Simulation summary

An atomically thin sheet of Ga3TeSeS was studied in GGA-PBE, where its average nearest-neighbour interatomic distance equals 2.460 Å, its thickness d from the bottommost to the topmost atom equals 5.341 Å, its a equals 7.753 Å, its b-axis length equals 10.18 Å, its mean separation ⟨d⟩ between selenium and its 3 closest neighbors equals 2.515 Å and its mean separation ⟨d⟩ between sulfur and its 3 closest neighbors equals 2.398 Å.

Within SCAN, a (110) slab of zinc-blende BP (#216) (9.5-Å-thick slab) is found to have a calculated direct band gap of 1.747 eV. In the lab, BP (F-43m) shows a smallest direct gap of 4.25 eV (film, photo- and electroreflectance).

A (110) slab of B3 AlSb (8.7-Å-thick slab) was studied in GGA-PBE, where its valence band maximum below the vacuum level equals 4.72 eV. In experiments on the (110) surface of AlSb (F-43m), the ionisation energy is 5.15 eV (single crystal, (110) face, photoelectric threshold).

A thin (110)-oriented layer of MgRh (≈11 Å thick, Rh → Ir substitution at the outermost Rh sites) was studied in GGA-PBE, where its work function φ equals 4.40 eV.

Within GGA-PBEsol, N substituting for O (next to 1 Pt and 2 Ru) in RuPtO4 (Cmmm) (1 in 16) is found to have a substitutional energy of 2.04 eV.

Within r2SCAN+D3(BJ), Te incorporated on the Se sublattice (TeSe) (site 3 of 3) in ordered WS0.5Se1.5 (#187) (site fraction 1/18) is found to have an a of 3.273 Å, a cell parameter along the c axis of 25.98 Å, a mean distance between the dopant and its 3 nearest neighbours of 2.698 Å and a relative change in volume per atom of 1.153 %.

Within PET-OMAD-S (machine-learned potential), a (110) slab of Nb2SiC (#123) (4.8-Å-thick slab) is found to have a surface formation energy of 0.63 J/m2.

Within MS2, Fe substituting for Li in LiTi2O4 (I41/amd) (1 in 4) (remark: doubtful: it includes the strain energy of another functional's geometry) is found to have a substitutional energy of 3.60 eV.